Computed values

| Compound | Space group | Method | Volume [Å³/atom] | measured |
|---|---|---|---|---|
| LaPtGa₂Ge | I4mm, No. 107 | r2SCAN | 20.1 | - |
| VNi₉Sb₂ | P4/mmm, No. 123 | r2SCAN | 12.0 | - |
| Ac3PuO7 | Cmcm | r2SCAN+U | 17.5 | - |
| SbTeAt | P3m1 | r2SCAN+rVV10 | 37.4 | - |
| Ni4ZnN | C2/c | r2SCAN | 10.4 | - |
| C₁₄H₂₆Mo₂N₃NaO₁₇ | P1, No. 1 | r2SCAN+U+rVV10 | 8.9 | - |
| Zr₂Rh₅Pt | Pbam, No. 55 | r2SCAN | 15.3 | - |
| Li₃CrU₂S₆ | P1̄, No. 2 | r2SCAN | 20.0 | - |
| CeWO4Br | Pc | r2SCAN+U | 16.5 | volume = 16.59 Å³/atom (296 K, diffraction) |
| RbIr(PO₄)₂ | R3̄, No. 148 | r2SCAN | 14.4 | - |
| V₅WRu₆ | P2/m, No. 10 | r2SCAN | 13.7 | - |
| NaLiUSe₃ | C2/m, No. 12 | r2SCAN | 24.8 | - |
| La₆Mg₂₃Ru | Fm3̄m, No. 225 | r2SCAN | 26.1 | - |
| YNiZnSi₂ | I4̄m2, No. 119 | r2SCAN | 15.7 | - |
| In₂Al | I4/mcm, No. 140 | r2SCAN | 23.4 | - |
| Zn5In | C2/m | r2SCAN | 17.1 | - |
| Os2O5 | C2/c | r2SCAN | 10.9 | - |
| La₃Rh₂Ag₂Ge₄ | Immm, No. 71 | r2SCAN | 21.6 | - |
| K₂Dy(CO₃)(PO₄) | P2₁/m, No. 11 | r2SCAN | 16.6 | - |
| NaBaNpBr₆ | P3̄1c, No. 163 | r2SCAN+rVV10 | 36.5 | - |
| HfZrMoAu | P4mm, No. 99 | r2SCAN | 19.0 | - |
| C₁₁H₁₂N₄O | C2/c, No. 15 | r2SCAN+rVV10 | 8.8 | - |
| Sr₂Pb(OH)₈ | P2₁/c, No. 14 | r2SCAN | 10.1 | - |
| YSc₃Ni₂ | Pmc2₁, No. 26 | r2SCAN | 20.5 | - |